DFT results

- ordered Ti0.5Zr0.5S2 in P3m1, uniaxial strain ∥ [11-20]: -1.5%: HSE06 calculated energy gap 1.0 eV
- GeSiN2O in P21, +2% isotropic strain within the (100) plane: GW (G0W0 from PBE) calculated energy gap 5.4 eV
- 1T-stannic selenide in P-3m1, uniaxial strain ∥ [0001]: -0.75%: GW (G0W0 from PBE) calculated energy gap 0.7 eV [experimental value: unstrained SnSe2 (P-3m1): band gap = 1.2 eV (300 K, optical absorption)]
- SnBi2Te4, freestanding sheet: MS2 calculated energy gap 0.8 eV
- ordered In0.5Ga0.5N in P-4m2, uniaxial strain ∥ [100]: -2%: PBE+D3(BJ) calculated energy gap 0.2 eV [experimental value: In0.5Ga0.5N (alloy, wurtzite, P63mc): band gap = 1.75 eV (film, 295 K, optical absorption)]
- SrPbZr2O6 in Pmm2, -0.8% biaxial strain in the (010) plane: HSE06 calculated energy gap 4.7 eV
- AlTaO4 in P-4m2: PBE calculated energy gap 3.1 eV
- PbGeSSe in Pmc21, -1.5% equibiaxial strain in (010), other strain components zero: HSE06@PBE calculated energy gap 1.1 eV